Ge2SiC3 (space group Cm); LDA (remark: doubtful: it includes the strain energy of another functional's geometry); formation energy 0.46 eV per atom
PdNiSi2 (space group P21/m), (001) surface, 5.9 Å film; r2SCAN; work function 4.64 eV
GeSi5 (space group Imm2), (100) surface, 7.8 Å film, hydrogen-capped; PET-MAD-S 1.6 (machine-learned potential); surface energy relative to the bulk and H2 molecules 0.268 J/m²
Ge; WC; volume 23.0 Å³ per atom; vs measured: volume = 22.64 Å³/atom (298 K, diffraction)